Computed values

Compound; Symmetry; Case; Theory; Remark; Result; observed
Rh2GaFe3O9; P6_3/mcm; (10-14)-oriented surface; r2SCAN+U; -; surface energy per unit area 1.4 J/m^2; -
TiHfCrO7; P-1; -; r2SCAN+rVV10; -; calculated bandgap energy 2.6 eV; -
Hf2FeCuO6; Pc; -; r2SCAN+U; -; formation energy per atom -2.8 eV/atom; -
MgNiO4B; Pnma; -; r2SCAN+U; -; "crystallographic density D_x 4.07 g cm⁻³; ΔE vs. competing phases 32 meV per atom"; -
Cr2GeC MAX phase; P63/mmc; -; DFT (r2SCAN); -; atomic volume 12 Å3/atom; -
FeNbHf2; R-3m; -; DFT (r2SCAN); -; "maximum magnetic moment on an individual atom 2.46 μ_B; energy of the lowest non-ferromagnetic order relative to the ferromagnetic state -27 meV per magnetic atom"; -
Cu3NbO6; Ia-3; -; DFT (r2SCAN); -; "crystallographic density D_x 5.82 g cm⁻³; ΔE vs. competing phases 101 meV per atom; cohesive energy per atom 4.89 eV/atom"; -
clinoenstatite-type MgGeO3; -; -; a learned potential, harmonic, on a structure that the potential relaxed and DFT didn't; -; "lowest Γ-point optical phonon frequency from a machine-learned potential (negative if imaginary) 123 cm-1; ML-potential frequency of the top Gamma-point phonon excluding the LO shift 881 cm-1; MLIP-predicted frequency of the softest cell-doubling mode (negative for an unstable mode) 86 cm-1; MLIP minimum phonon frequency ω_min (negative if imaginary, otherwise 0) 0 cm-1; highest phonon frequency from a machine-learned interatomic potential 950 cm-1; mean phonon frequency ⟨ω⟩ (MLIP) 431 cm-1"; highest zone-centre phonon = 859 cm⁻¹ (powder, micro-Raman spectroscopy)
Fe3Zn10P11S36; P1; -; r2SCAN+rVV10; -; "maximum magnetic moment on an individual atom 3.29 μ_B; spontaneous magnetization 0.03 T; energy of the lowest non-ferromagnetic order relative to the ferromagnetic state -192 meV per magnetic atom"; -
SiI2F2; Fmm2; (120)-oriented surface; DFT (r2SCAN); -; surface energy per unit area 0.0 J/m^2; -
YMn3O5; R-3m; -; DFT (r2SCAN); -; net spin moment 0.0 μB/atom; -
ScIO7Se; P1; -; DFT (r2SCAN); -; calculated bandgap energy 4.5 eV; -
Ir2TiO7; C2/m; -; r2SCAN+rVV10; -; net spin moment 0.0 μB/atom; -
Mn2MoO6; P-1; -; r2SCAN+U; the magnetic order is undecided; net spin moment 0.3 μB/atom; -
WMn2O5; C2/c; -; r2SCAN+U; the magnetic order is undecided; "maximum magnetic moment on an individual atom 4.22 μ_B; spontaneous magnetization 0.00 T; energy of the lowest non-ferromagnetic order relative to the ferromagnetic state -25 meV per magnetic atom"; -
Al5Mo3Ti2; C2/m; -; DFT (r2SCAN); -; atomic volume 15 Å3/atom; -
Sn4GeS10; R-3m; -; hybrid DFT (HSE06); -; calculated bandgap energy 1.3 eV; -
RuTe2; Pa-3; -; r2SCAN+rVV10; -; formation energy per atom -0.4 eV/atom; formation enthalpy = -179 kJ/mol, or -0.618 eV/atom (pyrite type, 298 K)
MnLa2N4; Pnma; -; DFT (r2SCAN); -; net spin moment 0.1 μB/atom; -
chalcopyrite InLiTe2; I-42d; light: lamp, lifetime: 1, gap: HSE06, bands: semilocal, shift: -0.3; AMSET (on r2SCAN's bands); with an input set by hand; "electron drift mobility in the PV cell 124.6 cm²/(V s); μ_h in the photovoltaic cell 29.9 cm²/(V s)"; -
MgCu2GeSe4; Pmn2_1; -; hybrid DFT (HSE06); -; calculated bandgap energy 1.4 eV; -
MgSb2SiTe6; P-3; -; PET-MAD, harmonic, on a structure that the potential relaxed and DFT didn't; -; "lowest Γ-point optical phonon frequency from a machine-learned potential (negative if imaginary) 7 cm-1; ML-potential frequency of the top Gamma-point phonon excluding the LO shift 483 cm-1; MLIP-predicted frequency of the softest cell-doubling mode (negative for an unstable mode) 5 cm-1; MLIP minimum phonon frequency ω_min (negative if imaginary, otherwise 0) 0 cm-1; highest phonon frequency from a machine-learned interatomic potential 484 cm-1; mean phonon frequency ⟨ω⟩ (MLIP) 122 cm-1"; -
CoFe2; P-3m1; -; DFT (r2SCAN); -; formation energy per atom -0.2 eV/atom; -
LiNbO3-type ZnGeO3; R3c; -; DFT (r2SCAN); -; calculated direct gap E_g^dir 2.45 eV; -
HfTi6Mn8Al; Pm-3m; -; DFT (r2SCAN); -; net spin moment 0.8 μB/atom; -
GeSbTe; P-3m1; start: HSE06; G0W0 from HSE06 with spin-orbit coupling; -; "energy margin of the topological classification (G0W0) 0.21 eV; signed inversion gap at the G0W0 level (negative when bands are inverted) -0.21 eV; lasting inversion energy from one-shot GW -0.21 eV"; -
In3La2N5; Cm; -; DFT (r2SCAN); -; "crystallographic density D_x 6.59 g cm⁻³; ΔE vs. competing phases 99 meV per atom; cohesive energy per atom 4.47 eV/atom"; -
VLa2Te4; P2_1/m; -; r2SCAN+rVV10; -; "crystallographic density D_x 6.45 g cm⁻³; ΔE vs. competing phases 51 meV per atom; cohesive energy per atom 4.82 eV/atom"; -
IrCo7; Fm-3m; -; DFT (r2SCAN); -; "stabilisation energy of spiral magnetic order with respect to the lowest-energy collinear order 0.0 meV per magnetic atom; proportion of the spin-twist energy penalty cancelled by competing interactions 20 %; deviation from collinearity of the nearest mutually rotated spins in the spin spiral 0.00 degrees; magnitude of the spin-spiral wave vector q 0 ° per nm"; -
NdFeSi; P4/nmm; -; DFT (r2SCAN); -; formation energy per atom -0.5 eV/atom; -
AlFe4GeO8; P2_13; -; DFT (r2SCAN); -; "maximum magnetic moment on an individual atom 3.57 μ_B; spontaneous magnetization 0.58 T; energy of the lowest non-ferromagnetic order relative to the ferromagnetic state -113 meV per magnetic atom"; -
VPt2Al4; R-3m; -; DFT (r2SCAN); -; formation energy per atom -0.9 eV/atom; -